Calculated properties

Q: What does HSE06+D3(BJ) give for the point defect Bi_Te (6-fold site) in Te4O9 (#148) (1/8 substitution)?
A: The calculated largest E_g near the Fermi energy is 2.180 eV and the calculated gap between the highest occupied and lowest unoccupied levels is 0.000 eV.

Q: What does TASK give for Se substituting for P (site 2 of 6) in In2AlP3 (P3m1) (4.17% Se)?
A: The calculated largest E_g near the Fermi energy is 1.806 eV and the calculated gap between the highest occupied and lowest unoccupied levels is 0.000 eV.

Q: What does DD-r2SCANH give for calcium titanate (CaTiO3) (#74)?
A: The calculated largest E_g near the Fermi energy is 4.152 eV and the calculated gap between the highest occupied and lowest unoccupied levels is 4.152 eV.
When CaTiO3 (Pnma) is measured, the band gap is 3.6 eV (approximate).

Task: estimate the hybrid DFT (HSE06) result for H substituting for O (next to 2 Cd, 1 Ga and 1 In) in CdInGaO4 (Cm) (1 in 16).
Answer: calculated largest E_g near the Fermi energy 2.117 eV and calculated gap between the highest occupied and lowest unoccupied levels 0.000 eV

Task: estimate the DFT (PBEsol) result for the point defect As_N (site 1 of 2) in Ba2CN2BrI (#8) (1/8 substitution).
Answer: calculated largest E_g near the Fermi energy 2.781 eV and calculated gap between the highest occupied and lowest unoccupied levels 2.781 eV

Q: What does DFT (PBEsol) give for the point defect P_Te (site 2 of 2) in Zn5Te2SSe2 (#1) (with 25% phosphorus)?
A: The calculated largest E_g near the Fermi energy is 1.372 eV and the calculated gap between the highest occupied and lowest unoccupied levels is 0.000 eV.

Task: estimate the HSE12s result for Fe substituting for Al in AlSb (F-43m) (1 in 27).
Answer: calculated largest E_g near the Fermi energy 1.165 eV, calculated gap between the highest occupied and lowest unoccupied levels 1.165 eV, total spin moment m_s of the cell 5 Bohr magnetons and max. atomic spin moment m_s 3.899 Bohr magnetons
When undoped AlSb (F-43m) is measured, the band gap is 1.6 eV (300 K).

Task: estimate the hybrid DFT (HSE06) result for Cd substituting for In in chalcopyrite AgInS2 (I-42d) (1 in 8).
Answer: calculated largest E_g near the Fermi energy 1.489 eV and calculated gap between the highest occupied and lowest unoccupied levels 0.000 eV
Experiment gives undoped AgInS2 (chalcopyrite, I-42d) a band gap of 1.87 eV (300 K).

Q: What does hybrid DFT (HSE06) give for K2NiF4-type dicalcium silicate?
A: The calculated largest E_g near the Fermi energy is 6.113 eV and the calculated gap between the highest occupied and lowest unoccupied levels is 6.113 eV.

Q: What does hybrid DFT (HSE06) give for the point defect Li_i^× in BeB2C2 (#59) (40 atoms per supercell)?
A: The calculated largest E_g near the Fermi energy is 0.827 eV and the calculated gap between the highest occupied and lowest unoccupied levels is 0.000 eV.

Q: What does hybrid DFT (HSE06) give for Cu4Zn2Si2TeSe7 (#9) (middle impurity pair)?
A: The calculated largest E_g near the Fermi energy is 1.735 eV, the calculated gap between the highest occupied and lowest unoccupied levels is 1.735 eV and the defect–defect interaction energy (negative if attractive) is -0.047 eV.

Task: estimate the hybrid DFT (HSE06) result for Li substituting for Si in thortveitite (Sc2Si2O7) (C2/m) (1 in 6).
Answer: calculated largest E_g near the Fermi energy 3.454 eV, calculated gap between the highest occupied and lowest unoccupied levels 1.785 eV, total spin moment m_s of the cell 3 Bohr magnetons and max. atomic spin moment m_s 0.675 Bohr magnetons

Q: What does hybrid DFT (HSE06) give for the francium silver bismuth chloride Fr2AgBiCl6 (#225)?
A: The calculated largest E_g near the Fermi energy is 2.885 eV and the calculated gap between the highest occupied and lowest unoccupied levels is 2.885 eV.

Task: estimate the DD-RSH-CAM result for barium zinc pyrophosphate (BaZnP2O7) (#2).
Answer: calculated largest E_g near the Fermi energy 9.034 eV and calculated gap between the highest occupied and lowest unoccupied levels 9.034 eV

Q: What does DFT (r2SCAN) give for the point defect Sn_Ge in Ag2ZnGeSe4 (#82) (1/5 substitution)?
A: The calculated largest E_g near the Fermi energy is 0.628 eV and the calculated gap between the highest occupied and lowest unoccupied levels is 0.628 eV.

Task: estimate the mTASK result for the point defect Ba_Sr in strontium selenate (SrSeO4) (#14) (1/4 substitution).
Answer: calculated largest E_g near the Fermi energy 6.562 eV and calculated gap between the highest occupied and lowest unoccupied levels 6.562 eV

Q: What does DFT (r2SCAN) give for clinohedrite (CaH2ZnSiO5)?
A: The calculated largest E_g near the Fermi energy is 4.350 eV and the calculated gap between the highest occupied and lowest unoccupied levels is 4.350 eV.

Task: estimate the hybrid DFT (HSE06) result for the point defect Rb_Ba (site 1 of 2) in barium gallium tantalum oxide Ba4GaTaO8 (#65) (with 12.5% rubidium).
Answer: calculated largest E_g near the Fermi energy 3.484 eV, calculated gap between the highest occupied and lowest unoccupied levels 1.419 eV, total spin moment m_s of the cell 1 Bohr magnetons and max. atomic spin moment m_s 0.832 Bohr magnetons

Q: What does DFT (PBEsol) give for the cesium fluoride CsF2 (#139)?
A: The calculated largest E_g near the Fermi energy is 1.818 eV and the calculated gap between the highest occupied and lowest unoccupied levels is 1.818 eV.

Task: estimate the r2SCAN+D4 result for Al5P2Sb3 (#44).
Answer: calculated largest E_g near the Fermi energy 0.731 eV and calculated gap between the highest occupied and lowest unoccupied levels 0.731 eV

Q: What does HSE06+D3(BJ) give for a neutral Ti vacancy (next to 6 Se) in Hf3Ti2S2Se8 (P3m1) (45-atom cell)?
A: The calculated largest E_g near the Fermi energy is 0.578 eV and the calculated gap between the highest occupied and lowest unoccupied levels is 0.578 eV.

Task: estimate the hybrid DFT (HSE06) result for the point defect Sn_V in vanadium monoselenide (VSe) (#63) (1/16 substitution).
Answer: calculated largest E_g near the Fermi energy 1.724 eV, calculated gap between the highest occupied and lowest unoccupied levels 1.724 eV, total spin moment m_s of the cell 3 Bohr magnetons and max. atomic spin moment m_s 2.653 Bohr magnetons

Q: What does r2SCAN0 give for the point defect Ag_Si in thortveitite-type lutetium pyrosilicate (1/6 substitution) (remark: doubtful: the cell isn't fully relaxed)?
A: The calculated largest E_g near the Fermi energy is 3.449 eV, the calculated gap between the highest occupied and lowest unoccupied levels is 3.449 eV, the total spin moment m_s of the cell is 1 Bohr magnetons and the max. atomic spin moment m_s is 0.828 Bohr magnetons.
In the lab, undoped Lu2Si2O7 (C2/m) shows an optical gap of 7.15 eV (10 K, exciton peak in synchrotron VUV luminescence excitation).

Q: What does hybrid DFT (HSE06) give for the sodium beryllium phosphide NaBeP (#194)?
A: The calculated largest E_g near the Fermi energy is 2.265 eV and the calculated gap between the highest occupied and lowest unoccupied levels is 2.265 eV.